* tetragonal Pb₂Sc₂O₅ [P4/mmm]: r2SCAN+rVV10 cell volume per atom 15 Å3/atom
* Ti4AlC2Se [P-6m2]: DFT (r2SCAN) cell volume per atom 14 Å3/atom
* tetragonal Rb₂TiBrCl₅ [I4mm], under uniaxial strain of +2.25% in the [110] direction: hybrid DFT (HSE06) cell volume per atom 30 Å3/atom
* rhombohedral Mg₂CdGe₄O₇ [R3m]: DFT (PBEsol) cell volume per atom 15 Å3/atom
* rhombohedral Pb₂Zn₂STe₃ [R3m]: PET-OMAD-S (machine-learned potential) cell volume per atom 32 Å3/atom
* Rh4Fe [R-3m], at 8 GPa: DFT (PBEsol) cell volume per atom 13 Å3/atom
* trigonal BaRhO₆I [P312], under 15 GPa: DFT (PBEsol) (remark: doubtful: two programs disagree under PBEsol) cell volume per atom 14 Å3/atom
* orthorhombic HfTa₂C [Cmmm], ordered, space group Cmmm, 44% unlike pairs: DFT (PBEsol) cell volume per atom 16 Å3/atom
* Ni7Sn [P-6m2]: PET-OMat-S (machine-learned potential) cell volume per atom 12 Å3/atom
* monoclinic C₄Cl₆Ge₂O₄Ru [P2₁/c], under 3 GPa: optB88-vdW cell volume per atom 19 Å3/atom [measured: C4Cl6Ge2O4Ru (P21/c) at ambient pressure: volume = 22.58 Å³/atom (diffraction)]
* rhombohedral SrBi₂TiO₆ [R3]: DFT (PBEsol) cell volume per atom 15 Å3/atom
* monoclinic Cd₈SeS₃Te₄ [C2]: PET-OMat-S (machine-learned potential) cell volume per atom 31 Å3/atom
* orthorhombic MgAl₂O₄ [Cmce]: DFT (PBEsol) cell volume per atom 10 Å3/atom [measured: MgAl2O4 (Fd-3m): volume = 9.45 Å³/atom (diffraction)]
* monoclinic Ca₂LaNbO₆ [C2/m]: MACE-MPA-0 (machine-learned potential) cell volume per atom 15 Å3/atom
* orthorhombic Si₃C₂Ge [C222]: PET-OMAD-S (machine-learned potential) cell volume per atom 13 Å3/atom
* monoclinic SrMoWS₆ [C2/m]: hybrid DFT (HSE06) cell volume per atom 24 Å3/atom